Calculated properties

DFT-PBEsol predicts that the neutral point defect Ca_{Zn} (site 2 of 3) in Ca1 O2 Zn1 (space group P3m1, #156) (cell size N_atoms = 36) has a computed largest energy gap near the Fermi level of 1.407 eV and a computed gap between the highest occupied and lowest unoccupied levels of 1.407 eV.

DFT-r2SCAN predicts that calcite-type cobalt carbonate (remark: not the ground state) has a computed largest energy gap near the Fermi level of 1.433 eV and a computed gap between the highest occupied and lowest unoccupied levels of 1.433 eV.

HSE06@PBE gives 2H-SnS2 (space group P-3m1) a computed largest energy gap near the Fermi level of 2.153 eV and a computed gap between the highest occupied and lowest unoccupied levels of 2.153 eV. When it is measured, the band gap is 2.3 eV (hexagonal).

DFT-r2SCAN predicts that the point defect Fe_{Ge} (site 2 of 2) in Ge2 N4 Sn1 (space group Cc, #9) (25% Fe doping) has a computed largest energy gap near the Fermi level of 0.806 eV and a computed gap between the highest occupied and lowest unoccupied levels of 0.000 eV.

DFT-PBE predicts that the point defect In_{Zr} in ordered Hf0.5Zr0.5O2 (space group Cmmm, #65) (1/4 substitution) has a computed largest energy gap near the Fermi level of 3.615 eV and a computed gap between the highest occupied and lowest unoccupied levels of 0.000 eV.

DFT-r2SCAN gives the point defect Hf_{Zr} in ordered Ba0.5Sr0.5ZrO3 (space group I-42m, #121) (1/8 substitution) a computed largest energy gap near the Fermi level of 4.094 eV and a computed gap between the highest occupied and lowest unoccupied levels of 4.094 eV.

PBE+D3(BJ) predicts that Mg6 Se1 Te5 (space group P3m1, #156) has a computed largest energy gap near the Fermi level of 1.857 eV and a computed gap between the highest occupied and lowest unoccupied levels of 1.857 eV.

mBJ gives the neutral point defect V_{N} in Al1 N4 Y3 (space group P-43m, #215) (cell size N_atoms = 32) (remark: doubtful) a computed largest energy gap near the Fermi level of 0.732 eV.

DFT-PBEsol gives a neutral Ag vacancy in LiAgTa2O6 (space group R3) (40-atom cell) a computed largest energy gap near the Fermi level of 2.343 eV and a computed gap between the highest occupied and lowest unoccupied levels of 0.000 eV.

DFT-r2SCAN gives hexagonal BTO (space group P6_3/mmc, #194) a computed largest energy gap near the Fermi level of 2.238 eV and a computed gap between the highest occupied and lowest unoccupied levels of 2.238 eV. In the lab, BaTiO3 (P4mm) shows a band gap of 3.4 eV (bulk).

PBEsol+D3 predicts that the point defect Ge_{As} in ordered AlP0.5As0.5 (space group R3m, #160) (biaxial ε∥ = -1.2% in (0001) ({111} in cubic indices), 14.3% Ge) has a computed largest energy gap near the Fermi level of 0.853 eV and a computed gap between the highest occupied and lowest unoccupied levels of 0.000 eV.

vdW-DF predicts that the point defect Sn_{Ga} in gallium phosphide (GaP) (space group I-4m2, #119) (doped with 12.5% tin and biaxially strained by +2.4% in the (001) plane) has a computed largest energy gap near the Fermi level of 0.875 eV and a computed gap between the highest occupied and lowest unoccupied levels of 0.000 eV. Experiment gives undoped GaP (phase not stated) a band gap of 2.26 eV (indirect, approximate).

DFT-HSE06 gives a sheet of As1 Ge1 Se1 a computed largest energy gap near the Fermi level of 2.819 eV and a computed gap between the highest occupied and lowest unoccupied levels of 2.819 eV.

DFT-r2SCAN gives Mg substituting for Ni in K2NiF4 (space group I4/mmm) (1 in 4) (remark: doubtful) a computed largest energy gap near the Fermi level of 3.305 eV.

PBE+D3(BJ) gives the point defect P_{Se} (site 2 of 5) in Ge2 Na2 Se5 (space group Cmcm, #63) (1/20 substitution) a computed largest energy gap near the Fermi level of 0.825 eV and a computed gap between the highest occupied and lowest unoccupied levels of 0.000 eV.

DFT-r2SCAN predicts that the neutral point defect V_{Nb} in B1 Nb1 O4 (space group I4_1/amd, #141) (cell size N_atoms = 36) (remark: doubtful: the moment doesn't fit the electron count, so bands are partly filled on this k-mesh) has a computed largest energy gap near the Fermi level of 2.466 eV and a computed gap between the highest occupied and lowest unoccupied levels of 0.000 eV.

RPBE gives ordered Hf0.5Ti0.5SiO4 (space group I-4m2, #119) a computed largest energy gap near the Fermi level of 2.675 eV and a computed gap between the highest occupied and lowest unoccupied levels of 2.675 eV.

DFT-r2SCAN gives the point defect Ga_{In} in corundum-type indium(III) oxide (space group R-3c, #167) (1/12 substitution) a computed largest energy gap near the Fermi level of 1.854 eV and a computed gap between the highest occupied and lowest unoccupied levels of 1.854 eV. Measurements on undoped In2O3 (corundum (α), R-3c) find an optical gap of 3.7 eV.

DFT-HSE06 gives the neutral point defect V_{S} (site 3 of 4) in Mo1 S1 Te1 (space group P3m1, #156) (cell size N_atoms = 36) a computed largest energy gap near the Fermi level of 0.248 eV, a computed gap between the highest occupied and lowest unoccupied levels of 0.248 eV, a total spin magnetic moment of the cell of 2 Bohr magnetons and a largest atomic spin magnetic moment of 0.486 Bohr magnetons.

PBE0@PBE predicts that the neutral point defect Mo_{W} (site 1 of 2) in ordered W0.75Mo0.25S2 (space group P-6m2, #187) (cell size N_atoms = 48) has a computed largest energy gap near the Fermi level of 2.016 eV and a computed gap between the highest occupied and lowest unoccupied levels of 2.016 eV. In experiments on W0.75Mo0.25S2 (alloy, P63/mmc), the optical gap is 1.9 eV (1 layer, reflectance contrast at room temperature).

B3LYP gives the point defect Au_{Mg} (site 3 of 5) in Mg5 O6 Zn1 (space group Amm2, #38) (1/20 substitution) (remark: doubtful) a computed largest energy gap near the Fermi level of 2.199 eV.

mBJ predicts that the point defect Si_{Ga} in ordered Al1.5Ga0.5O3 (space group R3, #146) (1/4 substitution) has a computed largest energy gap near the Fermi level of 6.013 eV and a computed gap between the highest occupied and lowest unoccupied levels of 0.000 eV. When Al1.5Ga0.5O3 (alloy, R-3c) is measured, the band gap is 7.88 eV (film, XPS energy-loss onset).

r2SCAN+rVV10 predicts that lead telluride (PbTe) (space group Fm-3m, #225) has a computed largest energy gap near the Fermi level of 1.018 eV and a computed gap between the highest occupied and lowest unoccupied levels of 1.018 eV. Measurements on it find a band gap of 0.31 eV (direct).

DFT-PBE gives MgZnSe2 (space group P3m1) a computed largest energy gap near the Fermi level of 1.554 eV and a computed gap between the highest occupied and lowest unoccupied levels of 1.554 eV.

HSE06@PBE predicts that the neutral point defect V_{S} (site 3 of 3) in ordered WS1.5Se0.5 (space group P3m1, #156) (cell size N_atoms = 24) has a computed largest energy gap near the Fermi level of 0.774 eV and a computed gap between the highest occupied and lowest unoccupied levels of 0.774 eV.

PBE0+D3(BJ) gives ordered Sn0.2Si0.8C (space group R3m, #160) a computed largest energy gap near the Fermi level of 2.557 eV and a computed gap between the highest occupied and lowest unoccupied levels of 2.557 eV.

DFT-r2SCAN predicts that the point defect Co_{Pt} in ordered TiPtSi0.5Ge0.5 (space group P-4m2, #115) (1/8 substitution) (remark: doubtful: the moment doesn't fit the electron count, so bands are partly filled on this k-mesh) has a computed largest energy gap near the Fermi level of 0.989 eV and a computed gap between the highest occupied and lowest unoccupied levels of 0.000 eV.

PBE0@PBE gives the point defect Te_{S} (site 1 of 4) in 8H-zinc sulphide (space group P6_3mc, #186) (1/24 substitution) a computed largest energy gap near the Fermi level of 3.435 eV and a computed gap between the highest occupied and lowest unoccupied levels of 3.435 eV. Experimentally, undoped ZnS (8H, P63mc) has a band gap of 3.83 eV.

r2SCANh gives ordered ScTa0.5Nb0.5O4 (space group P2, #3) a computed largest energy gap near the Fermi level of 4.962 eV and a computed gap between the highest occupied and lowest unoccupied levels of 4.962 eV.

DFT-HSE06 gives N7 Sc4 Y3 (space group C2/m, #12) a computed largest energy gap near the Fermi level of 1.009 eV and a computed gap between the highest occupied and lowest unoccupied levels of 1.009 eV.

DFT (LDA) gives the point defect Cd_{Na} in sodium yttrium sulfide (NaYS2) (space group R-3m, #166) (25% Cd doping) a computed largest energy gap near the Fermi level of 1.496 eV and a computed gap between the highest occupied and lowest unoccupied levels of 0.000 eV. Experimentally, NaYS2 (R-3m) has a band gap of 4.01 eV (doped, band edge in photoluminescence excitation).

HSE03 gives the neutral point defect Li_{i} in zirconium dioxide (ZrO2) (space group P4_2/nmc, #137) (cell size N_atoms = 24) a computed largest energy gap near the Fermi level of 5.138 eV, a computed gap between the highest occupied and lowest unoccupied levels of 0.120 eV and a largest atomic spin magnetic moment of 0.076 Bohr magnetons. As measured, undoped ZrO2 (tetragonal, P42/nmc) has a band gap of 5.8 eV.